Calculated properties

RuNi2Ga3 (#123) was studied in HISS, where its mean atomic volume equals 12 Å3/atom.

HfNi2P2 (#164) was studied in MACE-MPA-0 (machine-learned potential), where its elastic modulus C44 equals 68.91 GPa, its Poisson's ratio (Voigt–Reuss–Hill average) equals 0.298, its longitudinal wave speed c_L in a polycrystal equals 5.555 km/s, its S-wave velocity of the polycrystalline material equals 2.978 km/s and its elastic Debye temperature θ_D equals 407.1 K.

Within r2SCAN, InGa3N4 (#156) is found to have a computed lowest direct bandgap of 1.072 eV. Measurements on InGa3N4 (alloy, P63mc) find a band gap of 2.55 eV (film, 105 nm, 295 K, optical transmission).

Within SOGGA, TiWAl (Fmm2) is found to have a computed band gap E_g of 0.0 eV.

Within PBEsol, Cd4Zn3S5Te2 (#160) (+1% equibiaxial strain in (0001), other strain components zero) is found to have an E_strain of 1.829 meV atom⁻¹ and an average in-plane stress (tensile positive) of 1.164 GPa.

Within HISS+SOC, Ge2Sc2S2Te3 (#160) is found to have a computed band gap E_g of 1.0 eV.

CdHg4STe4 (#44) was studied in r2SCAN, where its calculated density equals 7.256 g/cm³, its average distance from each atom to its closest neighbor equals 2.767 angstrom, its a-axis lattice constant equals 4.574 angstrom, its b lattice parameter equals 4.580 angstrom, its c-axis length equals 31.84 angstrom and its average Cd-site bond length (4 nearest neighbors) equals 2.716 angstrom.

SrCu2O3 (#65) was studied in mBEEF, where its density of states N(E) averaged over approximately E_F ± 0.4 eV equals 0.295 states/eV per atom.

Within r2SCAN, Mg3O2Se (#71) is found to have a softest optical mode frequency at q = 0 (negative if unstable) of -202.7 cm^-1, a one-third of the trace of the high-frequency dielectric tensor of 4.137 and a directionally averaged long-wavelength refractive index of 2.034.

Within DD-r2SCANH, Cs3KRb2Au3Cl3 (Cm) is found to have a computed band gap E_g of 4.5 eV.

Within TM, alpha-Sn (Fd-3m) (+0.8% uniaxial strain along [001]) is found to have a mean atomic volume of 34 Å3/atom. Experiment gives unstrained Sn (Fd-3m) a volume of 34.19 Å³/atom (diffraction).

Within HSE06, Sc2GaAl3P6 (#157) (remark: doubtful) is found to have a hole eff. mass (directional harmonic avg.) of 3.033 m_e.